Computed values

orthorhombic Pb2AsNbO6 in Pmm2
functional: GGA-PBEsol
volume: 14.4 Å³/atom

monoclinic Li2WO3 in C2/c
functional: r2SCAN meta-GGA
density of states within about 0.4 eV of the Fermi level: 0.174 states/eV per atom

tetragonal GeBiSbSe4 in I-4m2
functional: WC
volume: 26.4 Å³/atom

triclinic Ba3SrMo4O16 in P1, -0.75% (010) biaxial strain
functional: r2SCAN meta-GGA
longest distance from Sr to its first shell of neighbours: 2.719 Å
strain normal to the (010) plane: 0.706 %

tetragonal Ca2ZrTaO6 in P4/mmm
functional: GGA-PBEsol
lowest optical phonon at the zone centre (negative if imaginary): -141.7 cm⁻¹

In7P4As3 in Cm
functional: PBE0@PBE
calculated smallest direct gap: 1.471 eV

tetragonal NiCu2Zn in P4/mmm
functional: DFT-LDA
remark: without LO-TO splitting
highest zone-center phonon: 300 cm-1

trigonal TaWMoS6 in P3m1
functional: r2SCAN meta-GGA
remark: doubtful: it includes the strain energy of another functional's geometry
formation energy: -1.03 eV/atom

rhombohedral BiIn2GaO6 in R3
functional: GW (G₀W₀@PBE)
calculated band gap: 2.72 eV

elemental gallium-I
functional: GGA-PBEsol
remark: doubtful
lattice constant b: 7.632 Å
observed: a = 4.511, b = 7.645, c = 4.517 Å (diffraction, on the paper's own axes)

hexagonal chromium(III) nitride (CrN) in P-6m2, +1.2% (11-20) biaxial strain
functional: AM05
density of states within about 0.2 eV of the Fermi level: 0.659 states/eV per atom
mean Fermi velocity: 3.453 10⁵ m/s
energy relative to the unstrained cell: 6.521 meV/atom
mean in-plane stress, positive in tension: 11.24 GPa

rock-salt InN in Fm-3m
functional: GGA-PBEsol
volume: 12.6 Å³/atom
observed: InN (P63mc): volume = 15.39 Å³/atom (diffraction)

rhombohedral Cu3TeS3Cl in R3m, -2.4% (10-10) biaxial strain
functional: PBE+D3(BJ)
remark: doubtful
hole mass (harmonic mean over directions): 0.871 m_e

tetragonal niobium monohydride (NbH) in I4/mmm
functional: r2SCAN meta-GGA
density of states within about 0.2 eV of the Fermi level: 0.408 states/eV per atom
mean Fermi velocity: 5.681 10⁵ m/s

gallium monosulfide (GaS), two-dimensional (2D) nanosheet, -0.8% in-plane uniaxial strain perpendicular to the shortest lattice vector
functional: GGA-PBE
remark: without LO-TO splitting
highest zone-center phonon: 350 cm-1

cubic CuIn4GaS8 in F-43m, +1% (111) biaxial strain
functional: GGA-PBE
density of states within about 0.4 eV of the Fermi level: 0.090 states/eV per atom
energy relative to the unstrained cell: 1.527 meV/atom
mean in-plane stress, positive in tension: 1.291 GPa

PtNi3 in C2/m, +1% uniaxial strain along [010]
functional: GGA-PBE
lattice constant a: 8.563 Å
lattice constant b: 2.674 Å
lattice constant c: 8.787 Å
density: 12.54 g/cm³
mean distance to the nearest neighbour: 2.484 Å
shortest distance from Ni to its first shell of neighbours: 2.438 Å

orthorhombic WHfO4 in Cmmm
functional: GGA-PBE
volume: 12.2 Å³/atom

cubic lanthanum aluminum oxide in Pm-3m, -3% (110) biaxial strain
functional: GW (G₀W₀@PBEsol)
calculated band gap: 4.63 eV
observed: unstrained LaAlO3 (perovskite, R-3c): band gap = 5.6 eV

Ga2SiTe in P3m1
functional: PBE+D3(BJ)
volume: 25.8 Å³/atom

AlB2N3 in Cmc21, at 12 GPa
functional: r2SCAN meta-GGA
longest distance from Al to its first shell of neighbours: 1.837 Å
change in volume: -3.749 %

beta-cobalt metal, initial structure: fcc
functional: GGA-PBEsol
calculated band gap: 0.00 eV
observed: band gap = 0 eV (A1, metallic, no gap)

hexagonal Pb2SiC in P-6m2
functional: DFT-LDA
remark: without LO-TO splitting
highest zone-center phonon: 460 cm-1

Mg2Ni in I4/mcm
functional: DFT-LDA
volume: 16.1 Å³/atom
observed: Mg2Ni (P6222): volume = 17.25 Å³/atom (diffraction)